Computed values

Q: What does a learned potential, at 300 K with vibrations, on a structure that the potential relaxed and DFT didn't give for α-diplatinum silicide?
A: The volume at 300 K from a machine-learned potential including vibrational effects is 15.25 Å³/atom.
Experiment gives it a volume of 15.49 Å³/atom (diffraction).

Q: What does r²SCAN give for CuZn2GaTe4(001) in I-42m?
A: The surface energy γ is 0.5 J m-2.

Task: estimate the r²SCAN result for Al3Se in R-3m.
Answer: volumetric mass density 3.46 g cm⁻³, signed distance to the hull of all other phases (positive above) 358 meV per atom, cohesion energy 3.39 eV/atom and DOS(EF) 0.28 per eV per atom

Q: What does r2SCAN+U give for nickel tungstate in P2/c?
A: The ΔEf is -1.9 eV/atom.
Measurements on it find a formation enthalpy of -1.947 eV/atom.

Q: What does r2SCAN+U give for NiSnF6 in R-3?
A: The ΔEf is -2.6 eV/atom.

Task: estimate the HSE06 result for RbAg2Br3 in Cmcm.
Answer: computed band gap Eg 3.2 eV

Q: What does r2SCAN+rVV10 give for Na2GeS3 in P21/c?
A: The magnetic moment is 0.0 μ_B/atom.

Q: What does HSE06 give for CaB2C6 in Fmm2?
A: The computed minimum direct energy gap is 1.13 eV.

Q: What does r²SCAN give for Mg3BN3 in P4/mmm?
A: The electronic contribution to the dielectric constant from r2SCAN is 4.64.

Q: What does r²SCAN give for BaFe2P2 in I4/mmm?
A: The largest site-resolved magnetic moment is 2.55 Bohr magnetons, the magnetization is 0.00 T, the unsigned degree of spin polarisation at EF is 0.00 % and the energetic preference for ferromagnetism over the lowest-lying alternative ordering is -205 meV per magnetic atom.

Q: What does r2SCAN+U give for FeInF6 in R-3?
A: The volumetric mass density is 4.34 g cm⁻³ and the signed distance to the hull of all other phases (positive above) is 7 meV per atom.

Task: estimate the r2SCAN+rVV10 result for RbSrI3 in Cmcm.
Answer: shear modulus of elasticity 7 GPa and Young's modulus of elasticity 18 GPa

Task: estimate the r²SCAN result for CoRu3 in P63/mmc.
Answer: largest site-resolved magnetic moment 1.34 Bohr magnetons, magnetization 0.00 T, unsigned degree of spin polarisation at EF 0.00 % and energetic preference for ferromagnetism over the lowest-lying alternative ordering -36 meV per magnetic atom

Q: What does r²SCAN give for CeNiBC in P4/nmm?
A: The ΔEf is -0.5 eV/atom.

Task: estimate the r²SCAN result for Sr2GdRuO6 in P21/c.
Answer: bulk modulus B0 146 GPa

Task: estimate the r²SCAN result for α-gallium fluoride.
Answer: computed band gap Eg 6.2 eV
Experimentally, it has a band gap of 9.8 eV.